Calculated properties

Compound; Space group; Case; Method; Formation energy from the elements [eV per atom]; expt.
Ta5W2Os2Cu; R-3m, No. 166; -; DFT-PBE; -0.2; -
HfSnO4; P-4m2, No. 115; -; DFT-HSE06; -2.5; -
FeCr3S6; R-3, No. 148; -; DFT-PBE; -0.6; -
KCo4O8; P21/m; -; DFT-HSE06; -1.1; -
Al3BP4O16; I-4, No. 82; -; DFT-r2SCAN; -2.8; -
KSb(AsO4)2; C2/m, No. 12; -; DFT-r2SCAN; -1.5; -
BaSO4; C2/c, No. 15; -; DFT-HSE06; -2.3; BaSO4 (Pnma): formation enthalpy -1473.2 kJ/mol (298 K)
InTe; Fm-3m, No. 225; -; DFT-r2SCAN; -0.4; InTe (I4/mcm): formation enthalpy -71.2 kJ/mol (298.15 K, direct synthesis in a calorimetric bomb)
Ta2WB5; Cmcm, No. 63; -; DFT-PBE; -0.6; -
BaSrAlRuO6; F-43m, No. 216; -; DFT-r2SCAN; -2.6; -
NaCr2Cl6; P1, No. 1; -; r²SCAN+U; -1.5; -
Rb2NaTlF6; Fm-3m, No. 225; -; DFT-HSE06; -2.5; -
LuIn4; C2/m, No. 12; without spin polarization; DFT-r2SCAN; -0.3; -
LiIn2AsSe2; I-4m2; -; r²SCAN+rVV10; -0.8; -
Li5Tm3Mg2N6; C2/m, No. 12; -; DFT-r2SCAN; -1.1; -
CsK2MnH6; I4/mmm, No. 139; -; DFT-r2SCAN; -0.2; -
BiSeCl; Pnma, No. 62; -; r²SCAN+D3; -0.8; -
Ce2Yb7O10; P2/m, No. 10; -; r²SCAN+U; -3.3; -
Hg2Te2O7; Imm2, No. 44; -; r²SCANh; -0.7; -
K2Ni3F12; P-4m2; -; r²SCAN+U; -2.0; -
Ca2ZnAl2N4; P63/mmc; -; DFT-r2SCAN; -1.0; -
CuVO3; R3c; -; DFT-r2SCAN; -1.9; -
Cu2CoO4; P-1; -; DFT-r2SCAN; -0.9; -
TlF; F-43m, No. 216; -; DFT-PBE; -1.7; TlF (Pbcm): formation enthalpy -324.7 kJ/mol (298 K)